Simulation summary

r²SCAN gives a (100) slab of SrTiO3 (P4mm, No. 99) (TiO2-terminated, with SrO beneath, from the bulk band edges) a valence band maximum below the vacuum level of 6.4 eV. When SrTiO3 (cubic perovskite, Pm-3m) is measured, the ionisation energy is 7.5 eV ((001) face, photoelectron spectroscopy). HSE gives the point defect W_Tb in Tb3WO6(BO3) (P63, No. 173) (remark: 4f levels left out) a (3+/2+) CTL above the VBM of 2.72 eV, a (3+/2+) CTL below the CBM of 2.14 eV, a (2+/1+) CTL above the VBM of 3.65 eV, a (2+/1+) CTL below the CBM of 1.21 eV, a (1+/0) CTL above the VBM of 3.82 eV and a donor ionization energy (1+/0) of 1.04 eV. HSE gives the (V_Si + V_O) complex in hafnon (HfSiO4) (remark: the host may rearrange around v_O–v_Si(-4); v_O–v_Si(-4) may not be converged; v_O–v_Si can rearrange into a lower defect; some electrons of v_O(-3) may be the host's own; v_Si(-4) may not be converged; v_Si can rearrange into a lower defect) an E_bind (Fermi level at the conduction band minimum, > 0 is attractive) of -2.77 eV. r2SCAN with HSE06 band edges gives Ca on Ge's site in CaGe2O5 (Pbam) (site 4h at 0.11 0.65 0.5) (remark: further charges may be stable) an unpaired electron number in the q = 0 state of 0.00, an unpaired electron number in the q = -1 state of 1 and an unpaired electron number in the q = -2 state of 0.00. r²SCAN gives a (001) slab of MgPtAu2O4 (P2/m, No. 10) (terminated by 2 Au, with 2 O beneath, from the bulk band edges) a conduction band minimum below the vacuum level of 5.0 eV. r2SCAN+rVV10 with HSE06 band edges predicts that Co on Zn's site in ZnTe (P63mc) (site 2b at 1/3 2/3 0.12, in the growth that favours it most) (remark: further charges may be stable) has a defect formation enthalpy with the Fermi energy at midgap of 0.37 eV. r²SCAN gives a substitutionally disordered alloy of Rh0.746Co0.254 (Fm-3m, No. 225) a volume per atom of 13 Å³/atom. r2SCAN+rVV10 gives a (110) slab of La2Sb (I4/mmm, No. 139) (LaSb-terminated, with La beneath) an electron work function of 3.4 eV. HSE predicts that the point defect P_O in monoclinic HfO2 (site 4e at 0.43 0.17 0.66) (remark: further charges may be stable) has a (3+/1+) CTL above the VBM of 2.88 eV, a (3+/1+) CTL below the CBM of 2.84 eV, a (1+/1-) CTL above the VBM of 3.50 eV and a (1+/1-) CTL below the CBM of 2.21 eV. r²SCAN predicts that the (010) surface of Fe5CoAl6 (P2/m) (ending in 3 Fe over 3 Al) has an electron work function of 4.2 eV. r²SCAN predicts that an electron trapped by its own lattice distortion in scheelite-type SrCrO4 has a trapping energy E_trap of 0.63 eV, an Ec − Et of 1.50 eV, a strain energy of the distorted lattice of 0.87 eV and a hopping barrier of 0.27 eV. r2SCAN with HSE06 band edges predicts that the point defect Cl_O in Bi2GeO5 (Cmc21, No. 36) (site 8b at 0.1 0.17 0.41, in the growth that favours it most) has a defect formation energy of the +1 charge state for EF at the valence band edge of -0.10 eV and a defect formation energy of the -1 charge state for EF at the valence band edge of 5.17 eV. r²SCAN predicts that a (001) slab of Ca13Al14 (C2/m, No. 12) (terminated by half a layer of Ca, with Al beneath) has an electron work function of 3.1 eV. r²SCAN predicts that a (101) slab of ordered Fe3Sn0.5Si0.5 (P4/mmm, No. 123) (terminated by half a layer of Fe, with Fe and SnSi beneath) has an electron work function of 4.1 eV. r²SCAN gives a (100) slab of NaTl-type LiZn (LiZn-terminated, with LiZn beneath) an out-of-plane displacement of outer lithium atoms (positive away from the slab centre) of 0.30 Å and an out-of-plane displacement of outer zinc atoms (positive away from the slab centre) of -0.16 Å. r2SCAN+U predicts that a (0001) slab of BaSrFe4O8 (P-31m, No. 162) (terminated by half a layer of BaO2, with 2 Fe beneath, from the bulk band edges) has a valence band maximum below the vacuum level of 5.3 eV. r²SCAN gives a (01-12) slab of BaZr4(PO4)6 (R-3, No. 148) (P-terminated, with O beneath, from the bulk band edges) a valence band maximum below the vacuum level of 7.3 eV. r²SCAN gives Li migration by the vacancy mechanism in BeO (P63mc) (wurtzite, on Be's site, paired with a vacancy of Be, charge -3) (remark: The guest and the vacancy have formal charges of one sign, so they may repel, and be kept together only by the definition) a migration barrier in the (0 0 1) plane of 1.69 eV, an energy at the top of the highest solute-atom jump of 0.90 eV and an upper-bound migration barrier for 3D percolation of 1.92 eV. r2SCAN with HSE06 band edges predicts that the point defect N_S in SrGaAlS4 (P4/nbm, No. 125) (remark: further charges may be stable) has an emission linewidth at 300 K for electron capture by the 0 charge state of 0.58 eV. r²SCAN predicts that a (0001) slab of Zr3O (R32, No. 155) (terminated by 3 Zr, with O beneath) has an electron work function of 4.3 eV. r²SCAN gives the (100) surface of BaCoOS (Cmcm) (ending in BaCoOS over BaCoOS, from the bulk band edges) a conduction band minimum below the vacuum level of 2.6 eV. r²SCAN predicts that the (N_O + N_O) complex in MgO (remark: N_O–N_O(+4) may not be converged) has a (4+/3+) CTL above the VBM of -0.44 eV. r2SCAN+rVV10 predicts that a (-111) slab of ordered SnSe1.5S0.5 (P-1, No. 2) (Se-terminated, with S beneath, from the bulk band edges) has a valence band maximum below the vacuum level of 6.3 eV. r2SCAN+U gives the (001) surface of Ca4Mn2O7 (Cmce) (ending in O over Ca2MnO2) an azimuthally averaged tensile surface stress of 1.7 N/m. r²SCAN predicts that a (010) slab of CuZrF6 (P-1, No. 2) (F-terminated, with 2 F beneath) has an azimuthally averaged tensile surface stress of 0.1 N/m. r2SCAN with HSE06 band edges gives Br on S's site in IrSiS (P21/c) (remark: further charges may be stable) a (1+/0) CTL above the VBM of 1.78 eV and a donor ionization energy (1+/0) of 0.04 eV. r²SCAN predicts that the (001) surface of LaAg2F6 (C2/m) (ending in Ag over F) has an azimuthally averaged tensile surface stress of -0.3 N/m. r2SCAN+rVV10 gives a (001) slab of pentahydroborite (CaB2O(OH)6·2H2O) (H-terminated, with H, O (out of OH), H, H (out of OH) and O beneath, from the bulk band edges) a conduction band minimum below the vacuum level of 0.7 eV. HSE gives a (001) slab of ZnInGaO4 (Cmcm, No. 63) (terminated by half a layer of InO2, with ZnGaO2 beneath, from the bulk band edges) a valence band maximum below the vacuum level of 6.8 eV. r2SCAN+rVV10 with HSE06 band edges gives the point defect H_i in BaTb2S4 (Pnma, No. 62) (in the growth that favours it most) a defect formation enthalpy with the Fermi energy at midgap of 1.24 eV. r²SCAN predicts that a (310) slab of V8Ru (I4/mmm, No. 139) (terminated by 3 V, with V2Ru beneath) has a surface energy σ of 3.0 J/m². r²SCAN predicts that a (110) slab of Pd3As (I-4, No. 82) (terminated by 2 Pd, with PdAs beneath) has a surface energy σ of 1.0 J/m².